Computed values

## GaSbSeTe2, two-dimensional (2D) nanosheet, same cell size and shape as InSbSeTe2
MACE-MPA-0 (machine-learned potential) results
remark: without LO-TO splitting
highest zone-center phonon frequency: 177 cm⁻¹

## MnAuAl4 (I422), -0.75% uniaxial strain along [001]
DFT-PBE results
volume: 16 Å³ per atom

## dhcp Co (P63/mmc)
MS2 results
calculated band gap: 0.0 eV
observed: Co (phase not stated): band gap = 0 eV (a metal, no gap)

## SnReS4 (tin rhenium sulfide) (P-6m2, no. 187)
PBE+D3(BJ) results
formation energy: -0.3 eV per atom

## MgTiS3 (P4mm)
rev-vdW-DF2 results
volume: 24 Å³ per atom

## Hf2Ti3VN6 (hafnium titanium vanadium nitride) (Cm, no. 8), uniaxially strained by +1.5% along [001]
DFT-PBEsol results
longest distance from Hf to its first shell of neighbours: 2.241 Å
mean transverse strain: -0.362 %

## LaMnC2 (P41)
DFT-PBE results
net magnetic moment: 0.5 μB per atom

## Cd2ZnS3 (cadmium zinc sulfide) (I-4m2, no. 119), uniaxially strained by +2% along [100]
DFT (r2SCAN) results
calculated smallest direct gap: 1.728 eV

## CdZnTe2 (cadmium zinc telluride) (P3m1, no. 156), under biaxial strain of -1% in the (0001) plane
PET-MAD-S 1.6 (machine-learned potential) results
remark: without LO-TO splitting
highest zone-center phonon frequency: 177 cm⁻¹

## Y2Sb4Te9, two-dimensional (2D) nanosheet
HSEsol results
ionization potential: 5.5 eV

## Cd8SSe3Te4 (C2/m, no. 12)
PET-MAD-S 1.6 (machine-learned potential) results
remark: without LO-TO splitting
highest zone-center phonon frequency: 180 cm⁻¹

## Ti5C2N3 (C2/m, no. 12), under biaxial strain of +1.5% in the (001) plane
DFT-PBE results
volume: 10 Å³ per atom

## CuInSe2 (copper indium selenide) (P-4m2, no. 115), +2% biaxial (001) strain at constant perpendicular cell length
PET-OMat-S (machine-learned potential) results
remark: without LO-TO splitting
highest zone-center phonon frequency: 185 cm⁻¹
observed: unstrained CuInSe2 (I-42d): highest zone-centre phonon = 212 cm⁻¹ (unpolarised far-infrared reflectivity)

## WSSe, two-dimensional (2D) nanosheet, +2% in-plane biaxial strain
hybrid DFT (HSE06) results
calculated band gap: 1.8 eV

## BiGaS2Te (Imm2, no. 44)
DFT (LDA) results
calculated smallest direct gap: 1.170 eV

## Pb3CdS4 (Pmmm), +2% biaxial strain in the (001) plane
PW91 results
remark: doubtful: the gap is so narrow that the bands may be crossed or inverted
calculated smallest direct gap: 0.328 eV

## Sc4HfZrO10 (scandium hafnium zirconium oxide) (Amm2, no. 38), under biaxial strain of -1% in the (001) plane
DFT-PBEsol results
energy relative to the unstrained cell: 2.717 meV/atom
mean in-plane stress, positive in tension: -3.037 GPa

## IrHf2NbO8 (Cmm2)
DFT (LDA) results
volume: 12 Å³ per atom

## MgCdC12 (magnesium cadmium carbide) (P6/mmm, no. 191), pressure: 10 GPa
DFT-PBEsol results
volume: 10 Å³ per atom

## LuCo9Ge2 (lutetium cobalt germanide) (I41/amd, no. 141)
DFT-PBE results
calculated gap between filled and empty bands at the mesh's k-points, which can be wider than the band gap (0 if under 0.1 eV): 0.00 eV

## KMn4O5F (P-4m2, no. 115)
PBE+U results
lattice constant a: 4.059 Å
lattice constant c: 8.510 Å

## Sn3SSe5 (P3m1, no. 156), uniaxially strained by -4.5% along [0001]
PBE+D3(BJ) results
volume: 24 Å³ per atom

## TaFePb2Si2 (tantalum iron lead silicide) (C2/m, no. 12)
DFT-PBE results
remark: doubtful: it includes the strain energy of another functional's geometry
formation energy: 0.4 eV per atom

## 4H-Si (P63/mmc, no. 194)
DFT (LDA) results
elastic Debye temperature: 636.4 K
observed: Si (Fd-3m): Debye temperature = 645 K (compiled low-temperature limit)